Calculated properties

r2SCAN meta-GGA gives orthorhombic Ca3Pd2Pt (#65) a volume per atom of 21.2 Å3/atom. r2SCAN meta-GGA predicts that rhombohedral Rb2AlNp3O12 (#166) has a volume per atom of 16.5 Å3/atom. r2SCAN+U+rVV10 gives RbAgFe2Br8 (P-3) a volume per atom of 30.9 Å3/atom. r2SCAN meta-GGA predicts that orthorhombic ZrTi2NiIr2Al3 (#38) has a volume per atom of 15.4 Å3/atom. r2SCAN meta-GGA gives orthorhombic CaMgPtSn (#38) a volume per atom of 22.4 Å3/atom. r2SCAN meta-GGA predicts that orthorhombic CeEuF6 (#38) has a volume per atom of 13.3 Å3/atom. r2SCAN+rVV10 predicts that tetragonal La2MgCoBi (#123) has a volume per atom of 26.6 Å3/atom. r2SCAN+rVV10 predicts that triclinic (CH3NH3)2AgRuCl6 (#2) has a volume per atom of 12.1 Å3/atom. r2SCAN meta-GGA gives tetragonal Fe2RuGaC (#123) a volume per atom of 11.8 Å3/atom. r2SCAN+rVV10 gives triclinic C22H36CoN6O12 (#2) a volume per atom of 8.3 Å3/atom. r2SCAN meta-GGA gives tetragonal GdZnSbO (#129) a volume per atom of 19.9 Å3/atom. r2SCAN meta-GGA predicts that tetragonal Pr6Fe13Cd (#140) has a volume per atom of 19.7 Å3/atom. r2SCAN meta-GGA gives Ir2Ga9 (Pc) a volume per atom of 16.4 Å3/atom. When it is measured, the volume is 16.48 Å³/atom (diffraction). r2SCAN meta-GGA predicts that rhombohedral ordered Cs1.5K0.5O3 (#167) has a volume per atom of 21.8 Å3/atom. r2SCAN meta-GGA predicts that rhombohedral IrPt2Ag (#166) has a volume per atom of 15.4 Å3/atom. r2SCAN meta-GGA gives orthorhombic CaWB4 (#55) a volume per atom of 10.5 Å3/atom.